Computed values

| crystal | space group | case | method | remark | result | observed |
|---|---|---|---|---|---|---|
| Bi4Ti3O12 | Aea2 | - | r²SCAN | - | heat of formation -2.29 eV/atom | - |
| CsBa<sub>2</sub>HfS<sub>4</sub>Cl | I4/mcm | - | r2SCAN+rVV10 | - | heat of formation -2.24 eV/atom | - |
| Ca<sub>2</sub>Au | I4/mmm | - | PBEsol | - | volume per atom 28.1 Å^3/atom | - |
| TaGe<sub>2</sub> | Fddd | - | r2SCAN+rVV10 | - | magnetic moment per atom 0.00 Bohr magnetons per atom | - |
| ScNiAs | Pnma | - | r2SCAN+rVV10 | - | density ρ 6.59 g cm⁻³; decomposition energy (negative if stable) -35 meV/atom; cohesion energy 5.17 eV/atom; DOS(E<sub>F</sub>) 0.05 per eV per atom | - |
| Hf<sub>2</sub>ZrN | Cmmm | - | r²SCAN | - | volume per atom 17.6 Å^3/atom | - |
| AgCu2AsSe4 | Pmn21 | temperature: 300 | Boltzmann equation in PET-MAD, on a structure that the potential relaxed and DFT didn't | - | average lattice thermal conductivity at 300 K from the Boltzmann transport equation with a machine-learned potential 1.08 W/m-K; MLIP-BTE lattice thermal conductivity κ<sub>L</sub> in the best-conducting direction at 300 K 1.18 W/m-K; smallest principal value of the MLIP-based BTE lattice thermal conductivity tensor at 300 K 0.93 W/m-K; ratio of maximum to minimum directional lattice thermal conductivity at 300 K from the Boltzmann transport equation with a machine learning interatomic potential 1.27; direction-averaged LTC in the isotopically pure limit at 300 K (MLP-based phonon BTE) 1.08 W/m-K; mean relative phonon linewidth at 300 K (BTE, machine-learning potential) 5.1 % | - |
| FeZrSe | F-43m | - | r²SCAN | - | high-frequency dielectric constant ε<sub>∞</sub> 19.55; lowest optical phonon frequency 202 1/cm; highest Γ-point phonon frequency including LO–TO splitting 320 1/cm; refractive index for light polarised along the slowest principal axis 4.42; mean Born effective charge Z* of iron -6.15 e | - |
| CaRu<sub>2</sub>P<sub>2</sub> | I4/mmm | - | PBEsol | - | volume per atom 15.7 Å^3/atom | - |
| chalcopyrite ZnSiSb<sub>2</sub> | - | - | r2SCAN with independent particles and r2SCAN's gap, where absorption reaches 1 per μm | by direct transitions alone, 0.29 eV above the indirect gap | optical absorption edge taken at α = 1 μm⁻¹ 1.12 eV | - |
| YC<sub>2</sub> | Cmcm | - | r²SCAN | - | volume per atom 12.2 Å^3/atom | YC2 (I4/mmm): volume 13.95 Å³/atom (diffraction) |
| NaCa(BF<sub>4</sub>)<sub>3</sub> | P312 | - | r2SCAN+rVV10 | - | heat of formation -3.31 eV/atom | - |